{"formula": "BaRhIrSn2", "sg": "#129", "xc": "OFR2", "calculated VBM–CBM gap [eV]": 0.00}
{"formula": "CsCl-type CoSi", "sg": "Pm-3m", "case": "Mn substituting for Co, 1 in 16", "xc": "MACE-MPA-0 (machine-learned potential)", "substitution energy [eV]": -0.56}
{"formula": "Ga2Al4AsSb5", "sg": "#156", "case": "Pb substituting for Al (site 2 of 4), sublattice concentration 1/16", "xc": "r²SCAN+rVV10", "substitution energy [eV]": 1.49}
{"formula": "Bi3PS3", "sg": "#11", "case": "neutral Bi-site vacancy (next to 3 P and 3 S), 28-atom cell, μ_i = μ_i(pure element)", "xc": "PET-OMat-S (machine-learned potential)", "ΔE_f [eV]": 2.87}
{"formula": "CaNiSi3(100) surface", "sg": "#107", "case": "slab thickness = 4.0 Å", "xc": "HSE06", "work function Φ [eV]": 4.18}
{"formula": "Hf8TeSeS2", "sg": "#44", "xc": "r²SCAN", "volumetric mass density [g cm⁻³]": 11.32, "average nearest-neighbour interatomic distance [angstrom]": 2.730, "lattice parameter a [angstrom]": 3.436, "cell parameter along the b axis [angstrom]": 24.34, "c lattice constant [angstrom]": 5.959, "average distance from Se to its 6 nearest neighbors [angstrom]": 2.803}
{"formula": "Ta8W(100) surface", "sg": "#139", "case": "slab thickness = 4.9 Å", "xc": "r²SCAN", "specific surface energy [J/m2]": 2.74}
{"formula": "ScMnSi(100) surface", "sg": "#129", "case": "slab thickness = 5.6 Å", "xc": "r²SCAN", "net magnetic moment μ [μB/atom]": 0.68}
{"formula": "Nb6Mo5Ru", "sg": "Immm", "xc": "r²SCAN+D3(BJ)-ATM", "electronic density of states near the Fermi level (within about 0.4 eV) [states/eV per atom]": 0.574}
{"formula": "Mn2FeSi", "sg": "#139", "case": "neutral Mn-site vacancy (next to 4 Fe and 4 Mn), 32 atoms/cell", "xc": "r²SCAN-L", "electronic density of states near the Fermi level (within about 0.4 eV) [states/eV per atom]": 0.958, "spin polarization near the Fermi level [%]": 8.49, "net spin magnetic moment per cell [Bohr magnetons]": 51.17, "largest single-site spin moment (m_max) [Bohr magnetons]": 2.988}
{"formula": "Pd14ZnAs", "sg": "#38", "case": "neutral Pd-site vacancy (site 5 of 7), 32 atoms/cell", "xc": "r²SCAN", "electronic density of states near the Fermi level (within about 0.4 eV) [states/eV per atom]": 1.023}
{"formula": "Au", "sg": "Im-3m", "case": "(311) surface, 6.4 Å film", "xc": "r²SCAN", "work function Φ [eV]": 5.13, "observed": "Au (phase not stated): work function 5.1 eV (typical value, very clean surface)"}
{"formula": "SnZnGe2O6(001) surface", "sg": "#15", "case": "slab thickness = 10.6 Å", "xc": "rev-vdW-DF2", "calculated VBM–CBM gap [eV]": 2.46}
{"formula": "BaTeS3(001) surface", "sg": "#62", "case": "slab thickness = 11.0 Å", "xc": "HSE06", "calculated minimum direct band gap [eV]": 2.967}
{"formula": "HfZrC(11-20) surface", "sg": "#156", "case": "slab thickness = 4.9 Å", "xc": "HISS", "calculated VBM–CBM gap [eV]": 0.00}
{"formula": "ScRuAl5", "sg": "#123", "case": "Pt substituting for Ru, sublattice concentration 1/4", "xc": "LDA", "remark": "doubtful: it includes the strain energy of another functional's geometry", "substitution energy [eV]": -1.01}
{"formula": "Y6In2NO", "sg": "Fm-3m", "case": "neutral In vacancy, 40-atom cell, from the pure elements", "xc": "SOGGA", "remark": "doubtful: it includes the strain energy of another functional's geometry", "ΔE_f [eV]": 4.16}
{"formula": "Cs2LiYI6", "sg": "#225", "case": "neutral Y-site vacancy, 40-atom cell, μ_i = μ_i(pure element)", "xc": "r²SCAN", "ΔE_f [eV]": 9.31}
{"formula": "Ba2ZnO3", "sg": "#15", "xc": "r²SCAN", "calculated widest gap in the density of states around E_F [eV]": 3.438, "calculated ε(lowest unoccupied) − ε(highest occupied) [eV]": 3.438}
{"formula": "CrNi5", "sg": "#189", "case": "Pd substituting for Ni (next to 3 Cr and 9 Ni), sublattice concentration 1/30", "xc": "r²SCAN+rVV10", "electronic density of states near the Fermi level (within about 0.4 eV) [states/eV per atom]": 1.196, "spin polarization near the Fermi level [%]": -21.27, "net spin magnetic moment per cell [Bohr magnetons]": 33.55, "largest single-site spin moment (m_max) [Bohr magnetons]": 2.496}
{"formula": "ZrNbSn2S8", "sg": "#6", "case": "Bi substituting for Sn (site 2 of 2), sublattice concentration 1/8", "xc": "rVV10", "electronic density of states near the Fermi level (within about 0.4 eV) [states/eV per atom]": 0.212}
{"formula": "Hf2Pt3S7Se3", "sg": "Cm", "case": "sheet, 2 layers", "xc": "HSEsol+SOC", "calculated minimum direct band gap [eV]": 1.374}
{"formula": "TiO2-II", "sg": "Pbcn", "case": "Ag substituting for Ti, 12.5% Ag", "xc": "WC", "remark": "doubtful: the moment doesn't fit the electron count, so bands are partly filled on this k-mesh", "net spin magnetic moment per cell [Bohr magnetons]": 0.723, "largest single-site spin moment (m_max) [Bohr magnetons]": 0.220}
{"formula": "Pb2CoTeO6", "sg": "C2/m", "xc": "LDA", "largest single-site spin moment (m_max) [Bohr magnetons]": 2.476, "observed": "Pb2CoTeO6 (monoclinic ordered double perovskite, P21/c): ordered moment 2.43 μB (for Co, 5 K, neutron powder diffraction)"}